With DFT (r2SCAN), we obtain for TaW2CN2 (P3m1) (under 2 GPa pressure) a unit-cell parameter a of 3.077 Å, a mass density of 13.10 g/cm3, an average nearest-neighbor distance of 1.962 Å and a mean bond length between the Ta site and its 4 nearest neighbours of 2.059 Å.
With DFT-PBEsol, we obtain for Sr4Ti3O10 (strontium titanium oxide) (I4/mmm) an average electron effective mass of 0.60 m_e.
Experimentally, PtO2 (α, P-3m1) has a highest zone-centre phonon of 560 cm⁻¹ (Eg, highest of Raman-active modes only, Raman scattering). Calculations on beta-PtO2 with DFT (r2SCAN) (remark: without LO-TO splitting) yield a highest Γ-point phonon frequency of 709 cm-1.
With DFT-PBE, we obtain for InGaTe2 (indium gallium telluride) (I222) (under biaxial strain of -2% in the (010) plane) an average volume per atom of 30.5 Å³/atom.
With DFT (LDA), we obtain for In3AlP3As (P3m1) (under uniaxial strain of +1.5% in the [0001] direction) a computed VBM–CBM gap of 0.26 eV.
Experiment gives GaSe (P63/mmc) a band gap of 2.0 eV. Calculations on beta-GaSe (P63/mmc) with GW (G0W0 from PBE) yield a computed VBM–CBM gap of 1.67 eV.
Calculations on LaNdO3 (lanthanum neodymium oxide) (P3m1) (under biaxial strain of +1% in the (0001) plane) with SevenNet-0+D3(BJ) (machine-learned potential) yield a strain energy Es of 2.036 meV/atom and a mean biaxial stress (tension positive) of 2.022 GPa.
Calculations on a sheet of Bi4S3Te3 (+2% uniaxial strain in its plane, at right angles to a shortest lattice vector) with DFT-PBE yield a computed VBM–CBM gap of 0.96 eV.
With rev-vdW-DF2, we obtain for Ge2SeTe (Pmn21) an average volume per atom of 26.2 Å³/atom.
Calculations on Ga2Se3 (gallium selenide) (P6122) (under 6 GPa pressure) with RPBE yield an average electron effective mass of 0.35 m_e.
With optB88-vdW, we obtain for YInAlN3 (yttrium indium aluminum nitride) (P3m1) a B0 of 174 GPa.
Calculations on LaScO3 (P3m1) (at 2 GPa) with revPBE (remark: doubtful) yield a mh* (harmonic average over directions) of 1.934 m_e.
Calculations on Sc2GeSiO7 (Cm) with DFT-PBE yield a mass density of 3.718 g/cm3, an average nearest-neighbor distance of 1.764 Å, a unit-cell parameter a of 6.558 Å, a cell length b of 8.691 Å, a length of lattice vector c of 4.863 Å and an interaxial angle β in the conventional cell of 102.8 degrees.
Calculations on HfNbSi4 (hafnium niobium silicide) (Amm2) with DFT-PBE yield an average volume per atom of 15.7 Å³/atom.
Calculations on GaAl4N5 (gallium aluminum nitride) (Imm2) with r²SCAN+D3(BJ) (remark: doubtful) yield a mh* (harmonic average over directions) of 0.892 m_e.
With DFT-PBEsol, we obtain for PdPt2 intermetallic (P63/mmc) a mass density of 18.17 g/cm3, an average nearest-neighbor distance of 2.595 Å, a unit-cell parameter a of 4.450 Å, a length of lattice vector c of 5.293 Å and a first-shell ⟨d⟩ at the Pt site of 2.812 Å.
Calculations on Ag with DFT-PBEsol yield an average band velocity magnitude at EF of 14.11 10⁵ m/s.
Calculations on InGa3Se3S (P3m1) (under biaxial strain of -1.6% in the (0001) plane) with optB86b-vdW yield a computed VBM–CBM gap of 1.00 eV.
In the lab, Si0.5Ge0.5 (diamond-type random alloy, Fd-3m) shows a highest zone-centre phonon of 490 cm⁻¹ (film, 300 K, Raman scattering). Calculations on zinc blende SiGe (F-43m) (strained +1.12% in shear between [110] and [001]) with DFT-PBEsol (remark: without LO-TO splitting) yield a highest Γ-point phonon frequency of 408 cm-1.
As measured, V (Im-3m) at ambient pressure has a plasma energy of 4.92 eV (from infrared Drude fit, optical). With DFT-PBE, we obtain for V (Im-3m) (at 20 GPa) a DOS within ~0.2 eV of EF of 1.605 states/eV per atom, an average band velocity magnitude at EF of 4.346 10⁵ m/s, an intraband plasma frequency ωp (isotropic average) of 8.910 eV and an orientationally averaged ρλ figure of merit of 3.201 10⁻¹⁶ Ω m².
Calculations on RbZn2BO3Cl2 (R32) with SevenNet-0 (machine-learned potential) yield a B0 of 25 GPa.
With GFN1-xTB (tight binding), we obtain for WS3 (tungsten sulfide) (Pm-3m) a density of states at the Fermi level of 0.479 states/eV per atom, an average band velocity magnitude at EF of 2.152 10⁵ m/s and a relative energy E_rel (reference: P6/mmm structure) of -2.66 meV/atom.
Calculations on Zr2NbHfSi4 (zirconium niobium hafnium silicide) (Pm) with DFT-PBE yield a DOS within ~0.2 eV of EF of 0.401 states/eV per atom.
Calculations on NaMgAs (sodium magnesium arsenide) (P4/nmm) (under uniaxial strain of -1.5% in the [001] direction) with HSE06@PBE yield a computed minimum direct energy gap of 1.705 eV.
With optB88-vdW, we obtain for SnSi7 (P-43m) (-0.5% biaxial strain in the (001) plane) an average volume per atom of 22.0 Å³/atom.
In the lab, unstrained KTaO3 (Pm-3m) shows an electronic permittivity of 4.592. In the lab, unstrained KTaO3 (cubic, Pm-3m) shows a refractive index of 2.24 (single crystal, at 623 nm). With DFT-PBE, we obtain for cubic perovskite KTaO3 (under biaxial strain of -0.8% in the (001) plane) a mean high-frequency relative permittivity of 5.330, a n∞ (orientational average) of 2.309 and a signed birefringence (nε − nω) of 0.006.
Calculations on RbYOTe (Pmm2) (under biaxial strain of -2.25% in the (001) plane) with DFT-PBE yield a softest optical mode frequency at q = 0 (negative if unstable) of 43.43 cm-1.
Calculations on artroeite (H2PbAlO2F3) (biaxially strained by +2.4% in the (001) plane, cell otherwise fixed) with DFT-PBE yield a strain energy Es of 3.762 meV/atom and a mean biaxial stress (tension positive) of 2.100 GPa.
Calculations on fluorite-type NiSi2 with DFT (r2SCAN) yield a DOS within ~0.2 eV of EF of 0.272 states/eV per atom and an average band velocity magnitude at EF of 6.741 10⁵ m/s.
Calculations on HCdOBr (P63mc) (in the unit cell of HCdOCl) with GW (G0W0 from PBE) yield a computed minimum direct energy gap of 3.271 eV.
With SevenNet-l3i5 (machine-learned potential), we obtain for Sr2RuTaO6 (strontium ruthenium tantalum oxide) (P4/mmm) (under uniaxial strain of +0.75% in the [110] direction) a strain energy Es of 0.414 meV/atom and a uniaxial stress (tension positive) of 1.345 GPa.
With GFN1-xTB (tight binding), we obtain for PbSi2N4 (I-42d) a computed VBM–CBM gap of 1.28 eV.